Q: What does r²SCAN+rVV10 give for Y₂TaTe₅ [Pnma, no. 62]?
A: The volume is 28.1 Å³/atom.

Experimentally, CuS2 (P21) has a volume of 15.50 Å³/atom (293 K, diffraction).
Q: What does r²SCAN+rVV10 give for copper disulfide [P4̄2₁m, no. 113]?
A: The volume is 18.1 Å³/atom.

Q: What does DFT-r2SCAN give for Ta₂Fe₄AlSi [P4/mmm, no. 123]?
A: The volume is 12.6 Å³/atom.

Q: What does r²SCAN+rVV10 give for KAg5Te2Se [P42/mnm]?
A: The volume is 24.3 Å³/atom.

Task: estimate the r²SCAN+rVV10 result for Ag₄WTe₄ [P3̄m1, no. 164].
Answer: volume 24.4 Å³/atom

Task: estimate the r²SCAN+U result for NiGe₂O₅ [P6₃/mmc, no. 194].
Answer: volume 10.4 Å³/atom

When Fe2AlB2 (Cmmm) is measured, the volume is 9.28 Å³/atom (diffraction).
Q: What does DFT-PBEsol give for Fe₂AlB₂ MAB phase?
A: The volume is 8.9 Å³/atom.

Task: estimate the r²SCAN+rVV10 result for Ge₂Te [P3̄m1, no. 164].
Answer: volume 26.4 Å³/atom